Simulation summary

1. Pd2TaGa intermetallic (space group Fm-3m): r2SCAN meta-GGA E_f -0.4 eV per atom
2. Sc4Zr11GeS30 (space group C2/m): r2SCAN meta-GGA computed electronic band gap 0.4 eV
3. RbB4CN3 (space group P63/mmc): r2SCAN meta-GGA volume per atom 14 Å³ per atom
4. Hf3Ir2CuInSb2 (space group Imm2), (021) surface: DFT (PBEsol) (remark: may be polar) specific surface energy 1.9 J m-2
5. titanium tungsten nitride (Ti2W7N10) (space group I4/mmm): r2SCAN meta-GGA B0 342 GPa
6. rubidium copper oxide (RbCuO2) (space group Cmcm): r2SCAN+rVV10 volume per atom 19 Å³ per atom; vs experiment: volume = 19.50 Å³/atom (diffraction)
7. barium silicide (Ba3Si4) (space group Cmcm): r2SCAN meta-GGA shear modulus 19 GPa, Young's modulus of elasticity 49 GPa
8. CsTi2W5Bi (space group P4/nmm): r2SCAN+rVV10 dominant facet family's share of the equilibrium crystal shape (ECS) area 91 %, flatness of the equilibrium crystal shape 20.20, particle elongation (Gibbs–Wulff construction) 1, sphericity Ψ of the equilibrium particle shape 0.30
9. wurtzite zinc sulfide (space group P63mc), P incorporated on the S sublattice: r2SCAN+rVV10, against HSE06's band edges acceptor level above the VBM 0.96 eV, energy separation between the deepest defect level and the nearest band edge 0.96 eV, photon energy at the acceptor emission maximum 2.20 eV, classical capture barrier 3.63 eV
10. selenium dioxide (space group Pbcm): a fit to the RPA's screening (on r2SCAN's bands) inverse screening length μ 1.32 Å⁻¹
11. Mg7Hg7ZnMoSe8S8 (space group Pm): r2SCAN+rVV10 magnetization M 0.0 Bohr magnetons per atom
12. As2 Mo1 O12 Th2 (space group C2/c): r2SCAN meta-GGA B0 56 GPa